* FeOF in #29, double counting: following, kelvin: 600: PBEsol+DMFT at 600 K, paramagnetic DMFT bandgap Eg in the PM phase 4.5 eV, maximum persistent local magnetic moment along one axis in the paramagnetic state (DMFT) 4.7 Bohr magnetons, largest equal-time local moment ⟨m_z²⟩^(1/2) from dynamical mean-field theory (DMFT) 4.76 Bohr magnetons
* LiMnCrO4 in Imma: r2SCAN+U magnetic moment 0.00 μB/atom
* LiThON in #166: r2SCAN meta-GGA magnetic moment 0.00 μB/atom
* CsLiBr2 in P4/nmm: HSE06 hybrid DFT magnetic moment 0.00 μB/atom
* FeF3 in #65: r2SCAN+U magnetic moment 0.00 μB/atom
* Li2SrTiO4 in #121: HSE06 hybrid DFT formation energy -2.79 eV/atom
* Co3MnF12 in #2: r2SCAN+U spin polarisation of the current along its most favourable direction 0.0 %, largest altermagnetic band splitting 0.00 eV, average altermagnetic spin splitting 0.000 eV
* GaCr2AsO8 in #44: r2SCAN meta-GGA volume per atom 9.5 Å^3/atom
* LuAuTe2 in #113: r2SCAN+rVV10 formation energy -0.93 eV/atom
* LaSe2 in #14: r2SCAN+rVV10 D_calc 6.33 g/cm^3, energy above the convex hull of competing phases -11 meV atom⁻¹, crystal binding energy relative to isolated atoms 5.25 eV/atom
* KMn2Cl6 in #162: DFT (PBE) volume per atom 28.0 Å^3/atom
* Rb2Au6Pb in P-3m1: r2SCAN meta-GGA D_calc 11.68 g/cm^3, energy above the convex hull of competing phases 143 meV atom⁻¹, crystal binding energy relative to isolated atoms 2.88 eV/atom, density of states at the Fermi level 0.20 per eV per atom
* Rb4Ti3F13 in #82: r2SCAN+U (remark: the magnetic order is undecided) magnetic moment 0.15 μB/atom
* Pb2MgTeO6 in #146: HSE06 hybrid DFT theoretical energy gap 3.97 eV
* FeAu(CN)3 in #2: r2SCAN meta-GGA volume per atom 16.1 Å^3/atom
* FeCrS3 in #161: r2SCAN meta-GGA magnetic moment 0.00 μB/atom
* elpasolite Rb2KCrF6: r2SCAN+U D_calc 3.65 g/cm^3
* Na3BrCl2 in #164: HSE06 hybrid DFT formation energy -1.86 eV/atom
* MnMoN2 in #57: r2SCAN meta-GGA maximum local moment m_max 3.80 Bohr magnetons, saturation magnetisation μ_0M_s 0.00 T, min(E_non-FM) − EFM -303 meV per magnetic atom
* Ag5SbS4 in Cmc21: DFT (PBE) theoretical minimum vertical gap between the valence and conduction bands 0.54 eV; vs experiment: band gap 1.62 eV (stephanite, powder, diffuse reflectance spectroscopy)
* MgCo2MnO4 in #3: r2SCAN+U maximum local moment m_max 4.22 Bohr magnetons, saturation magnetisation μ_0M_s 0.44 T, min(E_non-FM) − EFM -51 meV per magnetic atom
* Ti2MoAl in #139: r2SCAN meta-GGA formation energy -0.35 eV/atom
* Rb2AgGaBr6 in #87: r2SCAN+rVV10 formation energy -1.26 eV/atom
* CaPbN2 in #166: HSE06 hybrid DFT theoretical energy gap 0.95 eV